Computed values

CaSnZn [P6_3mc, no. 186] by r²SCAN → cell volume per atom 23.6 Å³ per atom; vs experiment: volume 23.86 Å³/atom (diffraction)
Br2F4MoRb2 [I4/mmm, no. 139] by r²SCAN → lowest optical phonon frequency at Γ (imaginary shown as negative) -78.85 1/cm
Hf3Nb3Pd2 [Immm, no. 71] by r²SCAN → density of electronic states g(E) within roughly 0.4 eV on either side of the Fermi level 0.827 states/eV per atom, highest Γ-point phonon frequency of the simulation cell 216.3 1/cm
S2Sn [Ibam, no. 72] by rVV10 → cell volume per atom 29.2 Å³ per atom
Pb4SnS4Se [R-3m], +1% biaxial strain in the (0001) plane by GGA-PBEsol (remark: without LO-TO splitting) → highest phonon wavenumber at q = 0 (without LO–TO splitting) 225 1/cm
Zr2PdNiZn2In2 [P-4m2] by HSE → formation energy from the elements -0.46 eV per atom
CaPb4Se5 [I4/m, no. 87] by GGA-PBEsol → formation energy from the elements -0.83 eV per atom
NaS2Sc [P-3m1, no. 164] by GGA-PBEsol → electron effective mass m* 0.88 m_e
In3PSb2 [P3m1] by PET-MAD-S 1.6 (machine-learned potential) → elastic modulus C44 19.60 GPa, Poisson's ratio (Voigt–Reuss–Hill average) 0.301, H_V (empirical estimate) 3.338 GPa, polycrystalline P-wave velocity 3.794 km s⁻¹, v_t (polycrystal) 2.023 km s⁻¹, elastic Debye temperature θ_D 212.6 K
SSe2Y2 [P-1, no. 2] by WC (remark: doubtful: it includes the strain energy of another functional's geometry) → energy relative to the composition-weighted average of Y2Se3 and Y2S3 in their C2/m forms -1.855 meV atom⁻¹
CdF6Ga [R-3, no. 148] by PET-MAD-S 1.6 (machine-learned potential) (remark: without LO-TO splitting) → highest phonon wavenumber at q = 0 (without LO–TO splitting) 517 1/cm
Hg3Zn2Te5 [Imm2] by TASK → calculated smallest direct gap 0.751 eV
CuSTl [P4/nmm, no. 129] by rVV10 (remark: without LO-TO splitting) → highest phonon wavenumber at q = 0 (without LO–TO splitting) 243 1/cm
AsP2RbZn4 [P4/mmm, no. 123] by MS1 → formation energy from the elements -0.27 eV per atom
ClInO3Sr2 [P4/nmm, no. 129] by vdW-DF-C09 → formation energy from the elements -2.60 eV per atom
V2Cu3Pd3 [C222] by MACE-MPA-0 (machine-learned potential) (remark: not the ground state; doubtful: the cell and its end members may not have kept one structure) → energy relative to the composition-weighted average of VPd3 and VCu3 in their I4/mmm forms -66.41 meV atom⁻¹
Ta2V3Fe [R-3m] by HSE12s → lowest optical phonon frequency at Γ (imaginary shown as negative) 132.6 1/cm
TiPd2 [I4/mmm] by GGA-PBEsol → density of electronic states g(E) within roughly 0.2 eV on either side of the Fermi level 0.707 states/eV per atom, mean Fermi velocity ⟨v_F⟩ 3.169 10⁵ m/s
Cd7Sn [Fm-3m, no. 225] by r²SCAN → density of electronic states g(E) within roughly 0.2 eV on either side of the Fermi level 0.336 states/eV per atom
MoSe2Te2Zr [P-6m2, no. 187] by PBEsol+DMFT → maximum long-time d-shell magnetic moment in the paramagnetic phase 0.130 Bohr magnetons, largest instantaneous d-shell magnetic moment 1.816 Bohr magnetons, m*/m_band 1.030
Hg2Mg2Se3Te [P-4m2, no. 115], biaxial ε_∥ = -0.8%, (100) plane by HSE (remark: without LO-TO splitting) → highest phonon wavenumber at q = 0 (without LO–TO splitting) 294 1/cm
CsClF6 [R-3], -1.6% biaxial strain in the (0001) plane by r²SCAN (remark: without LO-TO splitting) → highest phonon wavenumber at q = 0 (without LO–TO splitting) 578 1/cm
β-AlCo, applied [001]–[110] shear of +1.5% by DFT-LDA → lowest optical phonon frequency at Γ (imaginary shown as negative) 340.4 1/cm
AsBaO6SrY [F-43m, no. 216] by MACE-MPA-0 (machine-learned potential) → lowest optical phonon frequency at Γ (imaginary shown as negative) -43.94 1/cm